DFT results

formula, space group, system, method, result, expt.
tetragonal LiCd2GaS4, No. 121, "bismuth dopant on a cadmium site, 1 in 8", DFT-r2SCAN, unit-cell edge length a 5.747 Å; c 11.27 Å; ⟨d⟩ from the doped site to its 4 NNs 2.786 Å; ΔV/V (per-atom volumes) 2.293 %, -
orthorhombic CdZn4Se3Te2, No. 44, -, DFT-PBEsol, unit-cell edge length a 4.160 Å; unit cell dimension b 4.180 Å; c 29.52 Å; mass per unit volume 5.603 g cm⁻³; mean nearest-neighbour distance 2.515 Å; minimum nearest-neighbour distance 2.472 Å, -
orthorhombic Ga7BAs4Sb4, No. 38, "iron dopant on a gallium site (site 3 of 5), 1 in 14", DFT-r2SCAN, unit-cell edge length a 4.069 Å; unit cell dimension b 8.162 Å; c 23.30 Å; ⟨d⟩ from the doped site to its 4 NNs 2.466 Å; ΔV/V (per-atom volumes) -0.460 %, -
In2Ga3Al3Sb8, P1, -, DFT-HSE06, unit-cell edge length a 4.406 Å; unit cell dimension b 7.638 Å; c 15.17 Å, -
HfTi2VO8, -, "(001) film, about 10 Å thick (on the ordered crystal's own axes)", DFT-PBEsol, unit-cell edge length a 5.974 Å; unit cell dimension b 6.534 Å; mean nearest-neighbour distance 1.873 Å; geometric thickness (center to center of the outermost atoms) 9.132 Å, -
monoclinic HgGa2Se2, No. 12, -, DFT-PBEsol, "unit-cell edge length a 6.467 Å; unit cell dimension b 3.735 Å; c 11.11 Å; mass per unit volume 6.284 g cm⁻³; mean nearest-neighbour distance 2.700 Å; ∠(a, c) of the conventional cell 101.3 degrees", -
cubic Mg2Rh6C, No. 225, "boron dopant on a carbon site, 1 in 4", DFT-r2SCAN, unit-cell edge length a 7.871 Å; ⟨d⟩ from the doped site to its 6 NNs 2.050 Å; ΔV/V (per-atom volumes) 0.377 %, -
tetragonal Y5PtSe4, No. 139, -, DFT-r2SCAN, unit-cell edge length a 4.059 Å; c 29.41 Å; mass per unit volume 6.550 g cm⁻³; mean nearest-neighbour distance 2.857 Å; minimum nearest-neighbour distance 2.800 Å, -
orthorhombic BaZnO2, No. 33, -, DFT-r2SCAN, unit-cell edge length a 6.340 Å; unit cell dimension b 7.341 Å; c 5.862 Å; mass per unit volume 5.714 g cm⁻³; mean nearest-neighbour distance 2.109 Å; minimum nearest-neighbour distance 1.966 Å, -
triclinic Pb7S5Se2, No. 2, -, DFT-HSE06, unit-cell edge length a 4.262 Å; unit cell dimension b 9.526 Å; c 10.44 Å; mass per unit volume 7.668 g cm⁻³; mean nearest-neighbour distance 2.995 Å; minimum nearest-neighbour distance 2.975 Å, -
rhombohedral Pt3AuAs8, No. 148, -, DFT-r2SCAN, unit-cell edge length a 8.566 Å; c 10.56 Å, -
orthorhombic MgCuAs, No. 62, -, DFT-r2SCAN, unit-cell edge length a 13.44 Å; unit cell dimension b 3.960 Å; c 7.343 Å, "a = 13.46, b = 3.954, c = 7.396 Å (diffraction, on the paper's own axes)"
rhombohedral ZrTiNi2Ge2, No. 160, -, DFT-r2SCAN, unit-cell edge length a 4.055 Å; c 19.95 Å, -
tetragonal YFeC, No. 131, -, DFT-r2SCAN, unit-cell edge length a 3.673 Å; c 6.976 Å, -
monoclinic In3AlN3As, No. 6, under +2.4% of biaxial strain in the (100) plane (on the ordered crystal's own axes), DFT-PBEsol, unit-cell edge length a 5.774 Å; unit cell dimension b 3.747 Å; c 6.414 Å, -
Ti3Nb2Al2, R-3m, -, DFT-r2SCAN, unit-cell edge length a 4.520 Å; c 20.12 Å, -